{"compound": "zinc iron scandium oxide ZnFeScO₄", "space_group": "R3m", "method": "r2SCAN+U+rVV10", "formation energy [eV per atom]": -2.5}
{"compound": "lithium hexafluoromanganate(IV)", "space_group": "Im-3", "method": "r2SCAN", "theoretical density [g cm⁻³]": 0.91, "decomposition energy ΔE_d (compound minus competing phases) [meV per atom]": 176, "atomisation energy per atom [eV per atom]": 4.08}
{"compound": "nadorite (PbSbO₂Cl)", "method": "r2SCAN+U", "calculated band gap E_g [eV]": 2.4}
{"compound": "monoclinic germanium arsenide", "space_group": "C2/m", "method": "rev-vdW-DF2", "calculated band gap E_g [eV]": 0.2, "experiment": "band gap = 0.8 eV (monoclinic layered, single crystal, 77 K, scanning tunnelling spectroscopy)"}
{"compound": "SrCoO2F", "space_group": "Pmmm", "method": "r2SCAN+U", "V/N [Å³ per atom]": 12}
{"compound": "CuMnF4", "space_group": "Pc", "method": "r2SCAN+U", "formation energy [eV per atom]": -2.4}
{"compound": "Ba3Fe2O7", "space_group": "Cmcm", "method": "r2SCAN+U", "remark": "the magnetic order is undecided", "largest local moment [μB]": 3.62, "μ_0M_s [T]": 0.56, "absolute spin polarisation at the Fermi level [%]": 100, "magnetic energy difference ΔE = E_other − E_FM (lowest-energy other order) [meV per magnetic atom]": 0.0}
{"compound": "magnesium manganese sulfide MgMnS₂", "space_group": "R-3m", "method": "r2SCAN", "largest local moment [μB]": 4.38, "μ_0M_s [T]": 0.00, "magnetic energy difference ΔE = E_other − E_FM (lowest-energy other order) [meV per magnetic atom]": -25}
{"compound": "GdCdAlTiO₆", "space_group": "Pc", "method": "r2SCANh", "calculated band gap E_g [eV]": 4.5}
{"compound": "barium beryllium bismuth nitride Ba₂BeBiN", "space_group": "P2₁/m", "method": "r2SCAN+rVV10", "net spin moment [μ_B/atom]": 0.0}
{"compound": "TlCu(CN)₂", "space_group": "P2₁/c", "method": "HSE06", "formation energy [eV per atom]": 0.3}
{"compound": "Th2Zn17-type Y₂Co₁₇", "system": "transition: Curie", "method": "PBE force theorem", "Curie-Weiss temperature Θ_CW from force-theorem exchange parameters [K]": 1506, "magnon bandwidth from the magnetic force theorem [meV]": 684, "spin-wave stiffness constant (magnetic force theorem) [meV Å²]": 756}
{"compound": "cesium chromium fluoride Cs₂CrF₄", "space_group": "C2/m", "method": "r2SCAN+U", "largest local moment [μB]": 2.95, "μ_0M_s [T]": 0.00, "magnetic energy difference ΔE = E_other − E_FM (lowest-energy other order) [meV per magnetic atom]": -1}
{"compound": "wurtz-stannite Li₂CdGeS₄", "method": "r2SCAN", "r2SCAN-calculated ε_inf": 4.54}
{"compound": "HoBi₂O₄Cl", "space_group": "P4/mmm", "method": "r2SCAN+rVV10", "V/N [Å³ per atom]": 16, "experiment": "volume = 16.46 Å³/atom (diffraction)"}
{"compound": "CsCl-type YIr", "method": "PBE", "theoretical density [g cm⁻³]": 11.56, "decomposition energy ΔE_d (compound minus competing phases) [meV per atom]": 2, "atomisation energy per atom [eV per atom]": 6.55, "density of states at the Fermi level [per eV per atom]": 0.46}